crystal & space group & system & measured & functional & remark & result \\
\hline
orthorhombic ZnBa$_2$P$_2$ & Ibam & - & - & r²SCAN+rVV10 & - & total magnetic moment per atom 0.00 μ_B/atom \\
tetragonal RbF$_2$ & I4/mmm & - & - & r2SCAN & - & E$_{form}$ -2.00 eV/atom \\
rhombohedral PrTl$_3$Te$_4$ & R$\bar{3}$m & - & - & r2SCAN & - & E$_{form}$ -0.74 eV/atom \\
monoclinic MgLaNaSb$_2$ & P2$_1$/m & start: HSE06 & - & G₀W₀@HSE06 & - & lowest direct HSE06+G0W0 bandgap 1.35 eV; smallest vertical gap relative to the band gap E$_g$, both from HSE06-based G₀W₀ 0.00 eV \\
K2CoS2 & Ibam & - & - & PBE & - & calculated density 2.58 g/cc; energy relative to the most stable decomposition products 39 meV atom⁻¹; cohesive energy 3.39 eV/atom \\
triclinic Co$_7$Fe$_4$Mn$_4$Si$_5$ & P1 & - & - & r2SCAN & - & maximum on-site magnetic moment 3.03 μ_B; saturation magnetisation μ_0M_s 1.24 T; absolute DOS spin polarization at E$_F$ 100 %; E(lowest non-FM order) − E(FM) 44 meV per magnetic atom \\
tetragonal Fe$_2$ZnSe$_4$ & I$\bar{4}$ & - & - & r²SCAN+rVV10 & - & total magnetic moment per atom 0.00 μ_B/atom \\
KCrF3 & P3121 & - & - & r²SCAN+U & - & calculated density 3.37 g/cc; energy relative to the most stable decomposition products 51 meV atom⁻¹ \\
ScNiAs & Pnma & - & - & PBE & - & calculated energy band gap 0.00 eV \\
monoclinic MnO(OH)·H$_2$O & P2$_1$ & double counting: following, kelvin: 600 & - & PBEsol+DMFT at 600 K & - & minimum of the magnetic-ion character at the VBM and at the CBM (DMFT, 0 if gapless or if the gap is set by a wide band) 66 % \\
monoclinic InSc$_2$Cl$_5$F$_2$ & P2/m & - & - & r²SCAN+rVV10 & - & volume per atom 26.1 Å³/atom \\
alpha-iron disilicide & - & - & - & r2SCAN & the magnetic order is undecided & maximum on-site magnetic moment 0.18 μ_B; saturation magnetisation μ_0M_s 0.05 T; absolute DOS spin polarization at E$_F$ 73 %; E(lowest non-FM order) − E(FM) 0.0 meV per magnetic atom \\
hexagonal FeCs$_3$O$_3$ & P$\bar{6}$2m & - & - & r2SCAN & - & total magnetic moment per atom 0.71 μ_B/atom \\
marcasite-type ruthenium ditelluride & Pnnm & - & RuTe2 (pyrite type, Pa-3): formation enthalpy = -179 kJ/mol (298 K) & r²SCAN+rVV10 & - & E$_{form}$ -0.41 eV/atom \\
4H-SiC & P63mc & - & band gap = 3.2 eV (4H, scanning tunnelling spectroscopy) & r²SCANh & - & calculated energy band gap 3.19 eV \\
tetragonal CrNiRb$_2$Cl$_6$ & I4/mmm & - & - & r²SCAN+U+rVV10 & - & calculated density 3.45 g/cc; energy relative to the most stable decomposition products 50 meV atom⁻¹ \\
monoclinic Fe$_2$NiNa$_2$O$_5$ & P2/m & - & - & r²SCAN+U & - & volume per atom 10.3 Å³/atom \\
cubic VPb$_2$F$_6$ & Fm$\bar{3}$m & - & - & r2SCAN & - & volume per atom 14.0 Å³/atom \\
monoclinic Au$_2$Rb$_2$P$_2$Se$_6$ & C2/m & - & - & optB86b-vdW & - & total magnetic moment per atom 0.00 μ_B/atom \\
Cs2AgBiBr6 & Fm-3m & - & - & r2SCAN & - & calculated density 4.83 g/cc; energy relative to the most stable decomposition products -12 meV atom⁻¹; cohesive energy 2.76 eV/atom \\
NaAgHgO2 & Cc & - & - & r²SCAN+rVV10 & - & E$_{form}$ -0.71 eV/atom \\
tetragonal Ir$_5$Co & P4/nmm & - & - & r2SCAN & - & volume per atom 13.8 Å³/atom \\
orthorhombic CuCa$_3$Sr & Cmcm & - & - & r2SCAN & - & volume per atom 37.2 Å³/atom \\
rhombohedral Ga$_2$Be$_9$Ni$_6$Nb$_2$ & R$\bar{3}$m & - & - & r2SCAN & - & calculated energy band gap 0.00 eV \\